Simulation summary

K3Cr(OH)6 (R-3c)
functional: r2SCAN+U
field gradient Vzz (H): 4.60 ×10²¹ V/m²
field gradient's asymmetry (H): 0.02
quadrupole coupling size (H): 0.318 MHz
highest NQR line (H): 0.240 MHz

Fr2NaRuF6 (Fm-3m)
functional: r2SCAN shifted to the HSE06 gap
refractive index at long wavelengths: 1.61
electronic permittivity: 2.59
refractive index at 589 nm: 1.62
onset of direct absorption at 1 per μm: 6.46 eV
theoretical onset above band gap: 3.80 eV
onset of direct absorption at 10 per μm: 6.97 eV

Ba₅Au₂Zn₅ (C2/m)
functional: r²SCAN
absorption of a small sphere in water (400 to 700 nm): 37 μm²/μm³
absorption of a small sphere in water (700 to 1350 nm): 7.0 μm²/μm³

HfAgZn11 (C2/m)
functional: r²SCAN
bulk modulus: 109 GPa

C15 PrFe₂
functional: r²SCAN
plasma frequency: 3.13 eV
rms Fermi velocity: 2.71 ×10⁵ m/s
resistivity times mean free path: 15.7 ×10⁻¹⁶ Ω m²
spin polarisation of current: -3 %

WGa₄ (Im3̄m)
functional: r²SCAN
interband ε2 (3 eV): 12
interband ε2 (5 eV): 12

Pb₂CdSnCl₈ (P2/m)
functional: r2SCAN+rVV10
distance to the next valence band: 0.84 eV

Ba₃Ag₂Bi₄ (C2/m)
functional: r2SCAN+rVV10
interband ε2 (3 eV): 14
interband ε2 (5 eV): 5.8

A-site-ordered spinel CuInCr₄S₈
functional: r²SCAN
largest spin moment within a sphere: 2.70 μB
best other order less best altermagnet: -27 meV per magnetic atom
measured: ordered moment = 2.54 μB (A-site ordered spinel (breathing pyrochlore), for Cr, 2 K, powder neutron diffraction)

Sc₂CoNi₃ (R3̄m)
functional: r²SCAN
interband ε2 (0.5 eV): 84
interband ε2 (0.75 eV): 71
interband ε2 (1 eV): 44
interband ε2 (1.25 eV): 35
interband ε2 (1.5 eV): 37
interband ε2 (2 eV): 24

C₁₂H₁₀N₂O₄S (P1̄)
functional: r2SCAN+rVV10
mean Bader charge (C): 0.03 e
mean Bader charge (H): 0.13 e
mean Bader charge (O): -0.94 e
mean Bader charge (N): -0.56 e
mean Bader charge (S): 3.15 e

BiScNbO₆ (P4₂nm)
functional: r²SCAN
mean Bader charge (Bi): 2.28 e
mean Bader charge (Sc): 2.15 e
mean Bader charge (Nb): 2.88 e
mean Bader charge (O): -1.22 e

TaMoPt2 (P4/mmm)
functional: r²SCAN
colour CIELAB (L*): 82
colour CIELAB (a*): -1
colour CIELAB (b*): -1
colour CIELAB (C*): 1

SrSbS₂I (P2₁/m)
functional: r2SCAN+rVV10
mean Bader charge (Sr): 1.56 e
mean Bader charge (Sb): 1.26 e
mean Bader charge (S): -1.04 e
mean Bader charge (I): -0.75 e

YbAl₂As₂O₇ (R32)
functional: HSE
theoretical least direct gap: 2.28 eV
theoretical band gap with spin-orbit coupling: 1.64 eV
theoretical least direct gap with spin-orbit coupling: 1.64 eV

ScAl₃ (scandium trialuminide) (R3̄m)
functional: r²SCAN
interband ε2 (3 eV): 20
interband ε2 (5 eV): 12

CsHgInBr₄ (C2/m)
functional: r2SCAN+rVV10
mean Bader charge (Cs): 0.86 e
mean Bader charge (Hg): 0.01 e
mean Bader charge (In): 1.43 e
mean Bader charge (Br): -0.57 e

layered perovskite distrontium ruthenate
functional: r²SCAN
log moment slope with log volume: 0.12
hydrostatic bulk modulus: 145 GPa

Ho₂Ni₂Al (Immm)
functional: r²SCAN
mean Bader charge (Ho): 1.37 e
mean Bader charge (Ni): -1.57 e
mean Bader charge (Al): 0.40 e

Li₈NbO₆ (P1̄)
functional: r²SCAN
electrons per atom (filled shells, Nb 4d): 2.9
band centre from the valence band top (filled shells, Nb 4d): -5.31 eV
electrons per atom (filled shells, O 2p): 5.3
band centre from the valence band top (filled shells, O 2p): -5.32 eV

TiMnSb (Pnma)
functional: r²SCAN
mean Bader basin volume (Ti): 12.5 Å³
mean Bader basin volume (Mn): 14.4 Å³
mean Bader basin volume (Sb): 28.1 Å³

Sc₂ReB₆ (Pbam)
functional: r²SCAN
unscreened plasma energy of free electrons: 2.45 eV
least unscreened plasma energy over polarisations: 1.52 eV
lowest plasmon: 21.18 eV
sunlight absorbed by an opaque piece: 52 %
daylight through a 10 nm film: 28 %
width of hyperbolic range: 0.00 eV

Ag₆SeSF₂ (P1)
functional: HSE
theoretical band gap: 1.29 eV

Sr₂ZnReO₆ (I4/m)
functional: r²SCAN
site moments (Re): 0.44 μB